Calculated properties

In6MoO12 (R-3, No. 148), temperature: 300 by Boltzmann equation in PET-MAD, on a structure that the potential relaxed and DFT didn't => ratio of coherences' conductivity κ_C to total lattice thermal conductivity at 300 K (Boltzmann equation, machine-learned force field) 41.00 %, four-phonon scattering fraction for heat-carrying phonons at 300 K (BTE, MLIP) 8.0 %, cutoff MFP giving half of the total lattice thermal conductivity at 300 K by the BTE with a machine-learned force field 6.6 nm, phonon thermal conductivity along a at 300 K from the BTE with MLIP force constants 1.65 W/mK, lattice contribution to the thermal conductivity along b at 300 K (Boltzmann transport, ML interatomic potential) 1.65 W/mK, MLIP-based BTE lattice thermal conductivity along c at 300 K 2.37 W/mK
Lu2MnO4 (Fd-3m), temperature: 300, grain: 50 by Boltzmann equation in PET-OMat, on a structure that the potential relaxed and DFT didn't => ratio of coherences' conductivity κ_C to total lattice thermal conductivity at 300 K (Boltzmann equation, machine-learned force field) 3.82 %, four-phonon scattering fraction for heat-carrying phonons at 300 K (BTE, MLIP) 5.6 %, cutoff MFP giving half of the total lattice thermal conductivity at 300 K by the BTE with a machine-learned force field 95.9 nm, phonon thermal conductivity along a at 300 K from the BTE with MLIP force constants 11.42 W/mK, lattice contribution to the thermal conductivity along b at 300 K (Boltzmann transport, ML interatomic potential) 11.42 W/mK, MLIP-based BTE lattice thermal conductivity along c at 300 K 11.42 W/mK
AlNbO4 (I41md, No. 109), temperature: 300 by Boltzmann equation in PET-MAD, on a structure that the potential relaxed and DFT didn't => ratio of coherences' conductivity κ_C to total lattice thermal conductivity at 300 K (Boltzmann equation, machine-learned force field) 12.93 %, four-phonon scattering fraction for heat-carrying phonons at 300 K (BTE, MLIP) 9.1 %, cutoff MFP giving half of the total lattice thermal conductivity at 300 K by the BTE with a machine-learned force field 10.3 nm, phonon thermal conductivity along a at 300 K from the BTE with MLIP force constants 6.00 W/mK, lattice contribution to the thermal conductivity along b at 300 K (Boltzmann transport, ML interatomic potential) 6.00 W/mK, MLIP-based BTE lattice thermal conductivity along c at 300 K 6.04 W/mK [experimental value: AlNbO4 (C2/m): thermal conductivity 2 W/(m K) (polycrystal, 90.6% dense, 298 K, laser flash with DSC heat capacity)]
PbMg2O4 (P4122), temperature: 300 by Boltzmann equation in PET-MAD, on a structure that the potential relaxed and DFT didn't => ratio of coherences' conductivity κ_C to total lattice thermal conductivity at 300 K (Boltzmann equation, machine-learned force field) 3.73 %, four-phonon scattering fraction for heat-carrying phonons at 300 K (BTE, MLIP) 2.0 %, cutoff MFP giving half of the total lattice thermal conductivity at 300 K by the BTE with a machine-learned force field 154.5 nm, phonon thermal conductivity along a at 300 K from the BTE with MLIP force constants 9.93 W/mK, lattice contribution to the thermal conductivity along b at 300 K (Boltzmann transport, ML interatomic potential) 9.93 W/mK, MLIP-based BTE lattice thermal conductivity along c at 300 K 11.77 W/mK
Ba7Zn6Hf4O21 (F-43m, No. 216), temperature: 300 by Boltzmann equation in PET-MAD, on a structure that the potential relaxed and DFT didn't => ratio of coherences' conductivity κ_C to total lattice thermal conductivity at 300 K (Boltzmann equation, machine-learned force field) 16.37 %, four-phonon scattering fraction for heat-carrying phonons at 300 K (BTE, MLIP) 8.6 %, cutoff MFP giving half of the total lattice thermal conductivity at 300 K by the BTE with a machine-learned force field 63.4 nm, phonon thermal conductivity along a at 300 K from the BTE with MLIP force constants 2.60 W/mK, lattice contribution to the thermal conductivity along b at 300 K (Boltzmann transport, ML interatomic potential) 2.60 W/mK, MLIP-based BTE lattice thermal conductivity along c at 300 K 2.60 W/mK
Mg2ZnO3 (P-3m1, No. 164), temperature: 300 by Boltzmann equation in PET-MAD, on a structure that the potential relaxed and DFT didn't => ratio of coherences' conductivity κ_C to total lattice thermal conductivity at 300 K (Boltzmann equation, machine-learned force field) 4.66 %, four-phonon scattering fraction for heat-carrying phonons at 300 K (BTE, MLIP) 6.9 %, cutoff MFP giving half of the total lattice thermal conductivity at 300 K by the BTE with a machine-learned force field 11.0 nm, phonon thermal conductivity along a at 300 K from the BTE with MLIP force constants 13.35 W/mK, lattice contribution to the thermal conductivity along b at 300 K (Boltzmann transport, ML interatomic potential) 13.35 W/mK, MLIP-based BTE lattice thermal conductivity along c at 300 K 9.31 W/mK
NaNbVCo2As3 (P3m1, No. 156), temperature: 300 by Boltzmann equation in PET-MAD, on a structure that the potential relaxed and DFT didn't => ratio of coherences' conductivity κ_C to total lattice thermal conductivity at 300 K (Boltzmann equation, machine-learned force field) 1.85 %, four-phonon scattering fraction for heat-carrying phonons at 300 K (BTE, MLIP) 6.0 %, cutoff MFP giving half of the total lattice thermal conductivity at 300 K by the BTE with a machine-learned force field 22.8 nm, phonon thermal conductivity along a at 300 K from the BTE with MLIP force constants 8.68 W/mK, lattice contribution to the thermal conductivity along b at 300 K (Boltzmann transport, ML interatomic potential) 8.68 W/mK, MLIP-based BTE lattice thermal conductivity along c at 300 K 1.15 W/mK
ZnNiO3 (R-3, No. 148), temperature: 300 by Boltzmann equation in PET-MAD, on a structure that the potential relaxed and DFT didn't => ratio of coherences' conductivity κ_C to total lattice thermal conductivity at 300 K (Boltzmann equation, machine-learned force field) 2.68 %, four-phonon scattering fraction for heat-carrying phonons at 300 K (BTE, MLIP) 8.6 %, cutoff MFP giving half of the total lattice thermal conductivity at 300 K by the BTE with a machine-learned force field 41.8 nm, phonon thermal conductivity along a at 300 K from the BTE with MLIP force constants 11.82 W/mK, lattice contribution to the thermal conductivity along b at 300 K (Boltzmann transport, ML interatomic potential) 11.82 W/mK, MLIP-based BTE lattice thermal conductivity along c at 300 K 8.10 W/mK
Mg3TeSe2 (Imm2, No. 44), temperature: 300 by Boltzmann equation in PET-MAD, on a structure that the potential relaxed and DFT didn't => ratio of coherences' conductivity κ_C to total lattice thermal conductivity at 300 K (Boltzmann equation, machine-learned force field) 0.54 %, four-phonon scattering fraction for heat-carrying phonons at 300 K (BTE, MLIP) 13.8 %, cutoff MFP giving half of the total lattice thermal conductivity at 300 K by the BTE with a machine-learned force field 97.6 nm, phonon thermal conductivity along a at 300 K from the BTE with MLIP force constants 14.37 W/mK, lattice contribution to the thermal conductivity along b at 300 K (Boltzmann transport, ML interatomic potential) 11.80 W/mK, MLIP-based BTE lattice thermal conductivity along c at 300 K 11.78 W/mK
YAlTeO6 (P312), temperature: 300 by Boltzmann equation in PET-MAD, on a structure that the potential relaxed and DFT didn't => ratio of coherences' conductivity κ_C to total lattice thermal conductivity at 300 K (Boltzmann equation, machine-learned force field) 1.38 %, four-phonon scattering fraction for heat-carrying phonons at 300 K (BTE, MLIP) 2.6 %, cutoff MFP giving half of the total lattice thermal conductivity at 300 K by the BTE with a machine-learned force field 49.6 nm, phonon thermal conductivity along a at 300 K from the BTE with MLIP force constants 14.17 W/mK, lattice contribution to the thermal conductivity along b at 300 K (Boltzmann transport, ML interatomic potential) 14.17 W/mK, MLIP-based BTE lattice thermal conductivity along c at 300 K 11.18 W/mK
LiYF4 (I4/mcm, No. 140), temperature: 300 by Boltzmann equation in PET-MAD, on a structure that the potential relaxed and DFT didn't => ratio of coherences' conductivity κ_C to total lattice thermal conductivity at 300 K (Boltzmann equation, machine-learned force field) 17.00 %, four-phonon scattering fraction for heat-carrying phonons at 300 K (BTE, MLIP) 13.0 %, cutoff MFP giving half of the total lattice thermal conductivity at 300 K by the BTE with a machine-learned force field 8.6 nm, phonon thermal conductivity along a at 300 K from the BTE with MLIP force constants 4.12 W/mK, lattice contribution to the thermal conductivity along b at 300 K (Boltzmann transport, ML interatomic potential) 4.12 W/mK, MLIP-based BTE lattice thermal conductivity along c at 300 K 2.45 W/mK [experimental value: LiYF4 (I41/a): thermal conductivity 5.3 W/(m K) (in the basal plane, 300 K), thermal conductivity 7.2 W/(m K) (along c, 300 K)]
BeAlBS4 (I-4, No. 82), temperature: 300, grain: 20 by Boltzmann equation in PET-MAD, on a structure that the potential relaxed and DFT didn't => ratio of coherences' conductivity κ_C to total lattice thermal conductivity at 300 K (Boltzmann equation, machine-learned force field) 0.24 %, four-phonon scattering fraction for heat-carrying phonons at 300 K (BTE, MLIP) 3.0 %, cutoff MFP giving half of the total lattice thermal conductivity at 300 K by the BTE with a machine-learned force field 125.4 nm, phonon thermal conductivity along a at 300 K from the BTE with MLIP force constants 37.37 W/mK, lattice contribution to the thermal conductivity along b at 300 K (Boltzmann transport, ML interatomic potential) 37.37 W/mK, MLIP-based BTE lattice thermal conductivity along c at 300 K 30.56 W/mK
LiMgAlF6 (P42nm, No. 102), temperature: 300 by Boltzmann equation in PET-MAD, on a structure that the potential relaxed and DFT didn't => ratio of coherences' conductivity κ_C to total lattice thermal conductivity at 300 K (Boltzmann equation, machine-learned force field) 11.00 %, four-phonon scattering fraction for heat-carrying phonons at 300 K (BTE, MLIP) 7.0 %, cutoff MFP giving half of the total lattice thermal conductivity at 300 K by the BTE with a machine-learned force field 18.5 nm, phonon thermal conductivity along a at 300 K from the BTE with MLIP force constants 7.11 W/mK, lattice contribution to the thermal conductivity along b at 300 K (Boltzmann transport, ML interatomic potential) 7.11 W/mK, MLIP-based BTE lattice thermal conductivity along c at 300 K 6.95 W/mK
Cs8Tl3Pb2Bi3O12 (R3), temperature: 300 by Boltzmann equation in PET-MAD, on a structure that the potential relaxed and DFT didn't => ratio of coherences' conductivity κ_C to total lattice thermal conductivity at 300 K (Boltzmann equation, machine-learned force field) 29.81 %, four-phonon scattering fraction for heat-carrying phonons at 300 K (BTE, MLIP) 12.1 %, cutoff MFP giving half of the total lattice thermal conductivity at 300 K by the BTE with a machine-learned force field 22.6 nm, phonon thermal conductivity along a at 300 K from the BTE with MLIP force constants 0.62 W/mK, lattice contribution to the thermal conductivity along b at 300 K (Boltzmann transport, ML interatomic potential) 0.62 W/mK, MLIP-based BTE lattice thermal conductivity along c at 300 K 0.58 W/mK
Mg11HgAs8 (C2, No. 5), temperature: 300 by Boltzmann equation in PET-MAD, on a structure that the potential relaxed and DFT didn't => ratio of coherences' conductivity κ_C to total lattice thermal conductivity at 300 K (Boltzmann equation, machine-learned force field) 35.51 %, four-phonon scattering fraction for heat-carrying phonons at 300 K (BTE, MLIP) 11.0 %, cutoff MFP giving half of the total lattice thermal conductivity at 300 K by the BTE with a machine-learned force field 20.0 nm, phonon thermal conductivity along a at 300 K from the BTE with MLIP force constants 1.03 W/mK, lattice contribution to the thermal conductivity along b at 300 K (Boltzmann transport, ML interatomic potential) 0.95 W/mK, MLIP-based BTE lattice thermal conductivity along c at 300 K 0.93 W/mK
NaZr2Ni2BiSb2 (P3m1), temperature: 300 by Boltzmann equation in PET-MAD, on a structure that the potential relaxed and DFT didn't => ratio of coherences' conductivity κ_C to total lattice thermal conductivity at 300 K (Boltzmann equation, machine-learned force field) 3.00 %, four-phonon scattering fraction for heat-carrying phonons at 300 K (BTE, MLIP) 6.0 %, cutoff MFP giving half of the total lattice thermal conductivity at 300 K by the BTE with a machine-learned force field 18.6 nm, phonon thermal conductivity along a at 300 K from the BTE with MLIP force constants 3.79 W/mK, lattice contribution to the thermal conductivity along b at 300 K (Boltzmann transport, ML interatomic potential) 3.79 W/mK, MLIP-based BTE lattice thermal conductivity along c at 300 K 0.61 W/mK